DFT results

When Pb2TiSnO6 [Pmm2] (-1.5% equibiaxial strain in (001)) is calculated with SevenNet-l3i5 (machine-learned potential), the energy relative to the unstrained cell is 0.233 meV/atom and the mean in-plane stress, positive in tension is 1.401 GPa.
When cubic CaVO3 (at 12 GPa) is calculated with CHGNet 0.3.0 (machine-learned potential), the volume is 10.8 Å³ per atom.
When ordered Ga0.875Al0.125P [P-4m2] (-2.4% equibiaxial strain in (001)) is calculated with GFN1-xTB (tight binding), the volume is 21.8 Å³ per atom.
When TaW2Mo2 [Cm] is calculated with DFT-PBEsol, the lattice constant a is 10.02 Å, the lattice constant b is 3.165 Å, the lattice constant c is 7.084 Å, the density is 15.48 g/cm³, the mean distance to the nearest neighbour is 2.729 Å and the β of the conventional cell is 135.0 °.
We ran DFT-PBE on TiNiSi4 [R-3m] (remark: doubtful: it includes the strain energy of another functional's geometry) and found that its formation energy is -0.35 eV per atom.
We ran PBE+D3(BJ) on trigonal Se [P3221] and found that its volume is 24.4 Å³ per atom. Experiment gives Se (P3221) a volume of 27.10 Å³/atom (diffraction).
We ran DFT-PBEsol on ordered Al2Te0.5Se0.5P [Fmm2] (at 6 GPa) and found that its lattice constant a is 6.108 Å, its lattice constant b is 9.179 Å, its lattice constant c is 10.42 Å, its density is 4.279 g/cm³, its mean distance to the nearest neighbour is 2.449 Å and its shortest distance from Al to its first shell of neighbours is 2.345 Å.
When Hf2S2SeTe [Cm] (+2.25% shear strain between [010] and [100]) is calculated with revTPSS (remark: doubtful: the cells may differ in a second way, such as a distortion that only some of them made, so their differences needn't come from the stated change), the density of states within about 0.4 eV of the Fermi level is 0.162 states/eV per atom.
We ran DFT (LDA) on Ba2TiTaO6 [P4/mmm] (remark: doubtful: it includes the strain energy of another functional's geometry) and found that its formation energy is -3.44 eV per atom.
When ordered In0.25Ga0.625Al0.125N [P3m1] (-1.6% equibiaxial strain in (0001)) is calculated with PET-OMAD-S (machine-learned potential), the volume is 12.0 Å³ per atom.
We ran DFT-PBE on ordered Hf0.5Zr0.5O2 [Pc] (at 8 GPa) and found that its calculated smallest direct gap is 4.155 eV.
We ran PBE+D3(BJ) on ordered PtS0.2SeTe0.8 [P3m1] and found that its volume is 21.0 Å³ per atom.
When a sheet of NbS2 is calculated with DFT-PBEsol (remark: without LO-TO splitting), the highest zone-center phonon is 389 cm⁻¹.
When Pt3Ni4Ge3Si [P3m1] (+0.8% equibiaxial strain in (0001)) is calculated with DFT (r2SCAN), the lattice constant a is 3.930 Å, the lattice constant c is 11.71 Å, the density is 11.30 g/cm³, the mean distance to the nearest neighbour is 2.417 Å, the shortest distance from Ni to its first shell of neighbours is 2.292 Å and the longest distance from Ni to its first shell of neighbours is 2.844 Å.
When anatase TiO2 is calculated with optB86b-vdW, the lowest optical phonon at the zone centre (negative if imaginary) is 135.9 cm⁻¹.
When MgS [P6_3mc] (+1.2% equibiaxial strain in (0001)) is calculated with DFT (LDA), the calculated smallest direct gap is 3.198 eV.
When Ag2AlGaS4 [I-4] is calculated with DFT (r2SCAN), the electron effective mass is 0.22 electron masses.
We ran PET-OMAD-S (machine-learned potential) on VW4 [Fmmm] (remark: without LO-TO splitting) and found that its highest zone-center phonon is 271 cm⁻¹.
When Cs3Cl2Br [Immm] is calculated with DFT-PBEsol, the formation energy is -1.97 eV per atom.
When cubic elpasolite Rb2KVF6 is calculated with DFT (r2SCAN), the density of states within about 0.2 eV of the Fermi level is 0.758 states/eV per atom, the spin polarisation near the Fermi level is 100 % and the largest spin moment on one atom is 1.876 μB.
When SbNO [P21/c] is calculated with DFT-PBE (remark: doubtful), the density of states within about 0.4 eV of the Fermi level is 0.096 states/eV per atom.
We ran DFT-PBE on In4PN3 [P-43m] and found that its bulk modulus is 98 GPa.
When LiTi3O4 [Cmmm] (at 10 GPa) is calculated with DFT-PBE, the density of states within about 0.2 eV of the Fermi level is 0.425 states/eV per atom.
When ordered Ga0.5In0.5N [P4/mmm] is calculated with PET-OMat-S (machine-learned potential), the bulk modulus is 172 GPa.
When ordered Sn0.5Si0.5O2 [Cmmm] (+1% equibiaxial strain in (001)) is calculated with DFT-PBEsol, the lowest optical phonon at the zone centre (negative if imaginary) is 141.3 cm⁻¹, the mean electronic relative permittivity is 4.121 and the long-wavelength refractive index (mean over directions) is 2.030.
When FeNiO2 [P2/m] is calculated with DFT-PBE, the mean distance from the Fe site to its 6 nearest neighbours is 2.129 Å.
We ran RPBE on matlockite (PbFCl) [P4/nmm] (remark: doubtful) and found that its hole mass (harmonic mean over directions) is 1.669 m_e.
We ran DFT-PBEsol on CrTiCN [Cm] and found that its shortest distance from Ti to its first shell of neighbours is 2.083 Å and its longest distance from Ti to its first shell of neighbours is 2.111 Å.
When Sr2FeNiO6 [P4/mmm] is calculated with MACE-MPA-0 (machine-learned potential) (remark: without LO-TO splitting), the highest zone-center phonon is 468 cm⁻¹.
When TiZr2WSi4 [Pmm2] is calculated with TPSS, the density of states within about 0.2 eV of the Fermi level is 0.446 states/eV per atom.
When ThGeS [I4/mmm] is calculated with DFT (r2SCAN), the volume is 22.5 Å³ per atom. Measurements on it find a volume of 22.18 Å³/atom (diffraction).
When W2MoGeSi5 [Cm] (uniaxial strain ε = -3% along [001]) is calculated with optB88-vdW, the density of states within about 0.2 eV of the Fermi level is 0.156 states/eV per atom, the energy relative to the unstrained cell is 14.28 meV/atom and the uniaxial stress, positive in tension is -10.66 GPa.